First-principles data

In2AlAs3 (space group P3m1) by PBE0@PBE -> calculated band gap 1.50 eV
MgZn3O4 (space group Pm) by HSEsol -> calculated band gap 2.83 eV; vs observed: Mg0.25Zn0.75O (alloy, wurtzite, P63mc): band gap 3.8 eV (film, 300 K, optical absorption)
Pt3IrSi4 (space group No. 6), applied [001]–[010] shear of +4.5% by GGA-PBE -> calculated band gap 0.00 eV
moschelite (HgI) by rev-vdW-DF2 -> calculated band gap 1.15 eV; vs observed: band gap 2.37 eV (at 300 K, by optical absorption, on a single crystal)
ordered Hf0.5Zr0.5N (space group No. 129), under biaxial strain of +2% in the (001) plane by PW91 -> calculated band gap 0.00 eV
PtMo (space group No. 187), under biaxial strain of -3% in the (0001) plane by DFT-LDA -> calculated band gap 0.00 eV
alpha-GeTe, under biaxial strain of -1.6% in the (11-20) plane by revPBE+SOC (remark: doubtful: the gap is so narrow that the bands may be crossed or inverted) -> calculated band gap 0.07 eV; vs observed: unstrained GeTe (R3m): optical gap 0.5 eV
yellow-phase PbCsI3 by HSE06@PBE (remark: doubtful: the k-points may have missed a band edge, or a crossing of bands) -> calculated band gap 3.10 eV